T2-MgAl$_{2}$C$_{2}$ (+0.8% biaxial strain in the (11-20) plane) was studied in DFT (PBEsol), where its volume equals 11.5 Å³ per atom. In the lab, unstrained MgAl2C2 (P-3m1) shows a volume of 11.49 Å³/atom (298 K, diffraction).